Computed values

TASK run on rhombohedral ScNaTe2 [R-3m], on the lattice of NaLuTe2 finished: calculated band gap = 1.66 eV; vs measured: unstrained ScNaTe2 (R-3m): band gap = 1.2 eV (powder, optical absorption)
PBEsol run on orthorhombic GaCr2VB4 [Pmmm] finished: bulk modulus = 259 GPa
vdW-DF3-opt1 run on ScBiO4 [Cmmm] finished: volume = 13.0 Å³ per atom
WC run on triclinic ZrHf5Se8 [P1], +0.5% uniaxial strain along [001] finished: density of states within about 0.4 eV of the Fermi level = 0.508 states/eV per atom
r2SCAN+D3(BJ) run on alpha-As2Te3, +2% uniaxial strain along [001] finished: calculated smallest direct gap = 0.657 eV; vs measured: unstrained As2Te3 (monoclinic, C2/m): band gap = 1.0 eV (0 K)
rVV10 run on hexagonal AuCaSb [P6_3mc], +0.8% biaxial strain in the (10-10) plane finished: calculated band gap = 0.00 eV
r2SCAN run on orthorhombic Sn2PdSr [Cmcm] finished: formation energy = -0.72 eV per atom
PBEsol run on monoclinic In5Zn3La2 [C2] finished: calculated band gap = 0.00 eV